Computed values

We ran mBJ on BeLiP (No. 129) (+1.5% uniaxial deformation along [001], cell otherwise fixed) and found that its calculated E<sub>g</sub>^dir is 2.230 eV.
Experiment gives unstrained BaSi2 (Pnma) a band gap of 1.24 eV (diffuse reflectance). When orthorhombic barium silicide ((010)-plane biaxial strain: +1.6%, cell clamped out of plane) is calculated with PBEsol, the calculated VBM–CBM gap is 0.71 eV.
We ran HSE06 on Zn<sub>4</sub>CdSSe<sub>4</sub> (No. 119) and found that its calculated VBM–CBM gap is 2.16 eV.
When Mn3ZnS2Te2 (Pm) (+2.4% shear strain between [001] and [010]) is calculated with r²SCAN, the calculated VBM–CBM gap is 1.37 eV.
When CoIr<sub>2</sub>Ba (No. 160) is calculated with PBEsol, the bulk elastic modulus is 105 GPa.
When AlGeS2 (R-3m) is calculated with PET-OMAD-S (machine-learned potential), the elastic stiffness c44 is 48.33 GPa, the isotropic Poisson ratio (VRH) is 0.196, the polycrystalline longitudinal elastic wave velocity v<sub>l</sub> is 6.387 km s⁻¹, the speed of sound (shear waves, polycrystal) is 3.929 km s⁻¹ and the θ<sub>D</sub>^el is 479.9 K.
Measurements on SrMoO4 (I41/a) find a volume of 14.64 Å³/atom (298 K, diffraction). We ran PBEsol on scheelite-type strontium molybdate(VI) and found that its atomic volume is 14.4 Å3/atom.
We ran r²SCAN on Ni<sub>2</sub>ScYMg (No. 119) (in the unit cell of MgYScPt<sub>2</sub>) and found that its avg. NN distance r<sub>NN</sub> is 2.696 Å and its average Ni-site bond length (5 nearest neighbors) is 2.696 Å.
When Ga<sub>2</sub>ZnAuLa (No. 119) (in the unit cell of LaCuZnGa<sub>2</sub>) is calculated with HSEsol (remark: without LO-TO splitting), the maximum zone-center phonon frequency (no LO-TO splitting) is 266 cm-1.
When InSc<sub>2</sub>N<sub>3</sub> (No. 71) (under 15 GPa) is calculated with B3PW91, the calculated VBM–CBM gap is 2.54 eV.
We ran r2SCAN+D3(BJ)-ATM on Ga<sub>3</sub>BP<sub>4</sub> (No. 160) (uniaxial [0001] strain of +1%) and found that its calculated E<sub>g</sub>^dir is 1.044 eV.
We ran MACE-MPA-0 (machine-learned potential) on strontium tin oxide (SrSnO<sub>3</sub>) (No. 63) and found that its maximum zone-centre vibrational frequency of the computational cell is 649.0 cm-1.
When Ta2MoAsP2 (Amm2) is calculated with HSE06, the density of states within about 0.2 eV of the Fermi energy is 0.382 states/eV per atom.
When Ca<sub>3</sub>BaSe<sub>4</sub> (No. 123) is calculated with PET-MAD-S 1.6 (machine-learned potential), the atomic volume is 29.2 Å3/atom.
We ran PBEsol on HgPbNaKCl<sub>6</sub> (No. 146) and found that its elastic stiffness c33 is 32.65 GPa, its elastic stiffness c44 is 7.04 GPa, its maximum zone-centre vibrational frequency of the computational cell is 242.5 cm-1, its E<sub>mix</sub> (ref. K<sub>2</sub>PbHgCl<sub>6</sub> and Na<sub>2</sub>PbHgCl<sub>6</sub>, both R3) is 4.141 meV per atom, its isotropic Poisson ratio (VRH) is 0.393 and its polycrystalline longitudinal elastic wave velocity v<sub>l</sub> is 2.963 km s⁻¹.
We ran PET-MAD-S 1.6 (machine-learned potential) on Zr2Sb2S (I4/mmm) (remark: doubtful: it relaxed to a cell whose proportions differ from the given one's by over 8%; without LO-TO splitting) and found that its maximum zone-center phonon frequency (no LO-TO splitting) is 418 cm-1.
When RhPd<sub>3</sub> (No. 221) is calculated with HSE06 (remark: doubtful), the Fermi velocity averaged over the Fermi surface is 3.049 10⁵ m/s.
We ran rVV10 on InTlCl<sub>4</sub>Br<sub>2</sub> (No. 1) and found that its atomic volume is 29.4 Å3/atom.
When RbCs<sub>3</sub>O<sub>4</sub> (No. 5) is calculated with GAM, the electron effective mass m* is 1.29 m_e.
Experiment gives KO3Cl (P21/m) a highest zone-centre phonon of 982 cm⁻¹ (Raman). When high-pressure rhombohedral KO<sub>3</sub>Cl is calculated with PBEsol (remark: without LO-TO splitting), the maximum zone-center phonon frequency (no LO-TO splitting) is 899 cm-1.
We ran PBEsol on Ru<sub>2</sub>LaGeAs (No. 107) and found that its density of states within about 0.2 eV of the Fermi energy is 0.456 states/eV per atom, its polycrystalline shear modulus in the Voigt-Reuss-Hill approximation is 76.22 GPa, its Hill Young's modulus E<sub>H</sub> is 192.7 GPa, its elastic stiffness c11 is 248.1 GPa, its elastic stiffness c12 is 110.0 GPa and its elastic stiffness c13 is 86.15 GPa.
We ran PBEsol+SOC on MgRaPH (No. 156) and found that its calculated E<sub>g</sub>^dir is 2.118 eV.
When Sc<sub>4</sub>PAsBi<sub>2</sub> (No. 10) (under 1.5 GPa) is calculated with r²SCAN, the lowest ω<sub>opt</sub>(Γ) (< 0 if imaginary) is 72.59 cm-1.
When MoN2 (P63/mmc) is calculated with PET-OMat-S (machine-learned potential), the atomic volume is 9.6 Å3/atom.